First-principles data

At the r2SCAN+rVV10 level, stannite-type Cu2S4SnZn shows a bulk elastic modulus of 81 GPa. In experiments on Cu2S4SnZn (ordered kesterite, I-4), the bulk modulus is 74 GPa (300 K, high-pressure powder XRD).
At the r2SCAN+rVV10 level, CdSb4Se7 in C2/m shows a formation energy from the elements of -0.34 eV/atom.